DFT results

formula, space group, system, theory, remark, maximum zone-center phonon frequency (no LO-TO splitting) [cm^-1], experiment
As1 Br1 Na1 Y1, P4/mmm, -, DFT (r2SCAN), without LO-TO splitting, 188, -
beta-MgCl₂, P-3m1, under biaxial strain of +0.5% in the (0001) plane, PET-OMat-S+D3(BJ) (machine-learned potential), without LO-TO splitting, 343, -
Al2 N1 P1, R3m, under biaxial strain of -1.2% in the (0001) plane, vdW-DF-cx, without LO-TO splitting, 634, -
C1 Ge1 Pb2, R3m, -, SevenNet-l3i5 (machine-learned potential), without LO-TO splitting, 631, -
Ag3Bi2SbSe6, P-3m1, -, SevenNet-l3i5 (machine-learned potential), without LO-TO splitting, 161, -
B2 AuCd, -, -, DFT (PBEsol), without LO-TO splitting, 126, -
Ba1 Se2, I4/mmm, -, DFT (PBE), without LO-TO splitting, 263, -
rutile TiO₂, -, "under biaxial strain of +1% in the (001) plane, other dimensions fixed", revPBE, without LO-TO splitting, 733, "unstrained TiO2 (rutile, P42/mnm): highest zone-centre phonon = 826 cm⁻¹ (Raman)"